Computed values

AlN in F-43m
functional: AM05
computed band gap: 3.19 eV
expt.: band gap 5.34 eV (zincblende)

O3-LiCoO2
functional: HSE06
computed band gap: 4.28 eV

TlHgCl3 in Pnma
functional: AM05
remark: it relaxed far from the starting structure
computed band gap: 2.97 eV
expt.: band gap 2.74 eV (single crystal, 292 K, optical absorption edge)

delta-Er2S3 in P21/m, at the r2SCAN geometry
functional: HLE17
remark: 4f levels left out
computed band gap: 2.01 eV
expt.: band gap 2.58 eV (monoclinic, single crystal)

SrBi2O6 in P-31m, at the r2SCAN geometry
functional: HSE06
computed band gap: 2.76 eV
expt.: optical gap 1.93 eV (diffuse reflectance)

double perovskite Ca2InNbO6
functional: RPBE
computed band gap: 3.31 eV

BaSnS2 in P21/c, at the r2SCAN+rVV10 geometry
functional: G0W0@PBE
computed band gap: 2.62 eV
expt.: band gap 2.4 eV (monoclinic)

tetragonal CsAuBr3 perovskite in I4/mmm, on the r2SCAN+rVV10 structure
functional: r²SCANh
computed band gap: 0.75 eV
expt.: band gap 1.6 eV

Tl3AsS4 in Pnma
functional: HSE06, corrected for spin-orbit coupling
computed band gap: 2.55 eV
expt.: band gap 1.8 eV

PdSe in P42/mbc, at the r2SCAN geometry
functional: HISS
computed band gap: 1.32 eV
expt.: PdSe (P42/m): band gap 0.2 eV (thermal gap)

Ba6BiB3S12 in P21/c, at the r2SCAN+rVV10 geometry
functional: mTASK
computed band gap: 3.86 eV

RuSe2 in Pa-3, on the r2SCAN structure
functional: r²SCANh
computed band gap: 1.10 eV
expt.: optical gap 1.0 eV (pyrite, polycrystal)

LBO (LiB3O5), at the r2SCAN geometry
functional: HSE06 with spin-orbit coupling
computed band gap: 8.35 eV
expt.: band gap 7.75 eV (298 K, direct)

Ba3Dy2P4S16 in Pbcn, at the r2SCAN geometry
functional: LC-ωPBE
remark: 4f levels left out
computed band gap: 8.51 eV

AgCd2GaS4 in Pmn21
functional: vdW-DF3-opt2
computed band gap: 0.94 eV
expt.: optical gap 2.15 eV (orthorhombic, 300 K)

CsGeB3O7 in Pna21
functional: vdW-DF3-opt2
computed band gap: 4.64 eV
expt.: band gap 5.76 eV

orpiment (As2S3) in P21/c, at the r2SCAN+rVV10 geometry
functional: QSGW with the vertex
computed band gap: 3.15 eV
expt.: band gap 2.6 eV (monoclinic)

Li2ZnGe in F-43m
functional: r2SCAN
computed band gap: 0.29 eV

TlAsSe2 in P21/c, on the r2SCAN+rVV10 structure
functional: HSE06
remark: it relaxed far from the starting structure
computed band gap: 1.47 eV

Li2SiO3 in Cmc21, at the r2SCAN geometry
functional: mTASK
computed band gap: 8.48 eV

FeI2 in P-3m1, cell and atomic positions from r²SCAN+U+rVV10
functional: CAM-B3LYP
computed band gap: 5.23 eV

hexagonal La2O2S, at the r2SCAN geometry
functional: PBEsol-1/2
computed band gap: 4.69 eV

α-GeS
functional: B3LYP
computed band gap: 2.60 eV
expt.: band gap 1.65 eV

NaMnF3 in Pnma
functional: SCAN
computed band gap: 3.06 eV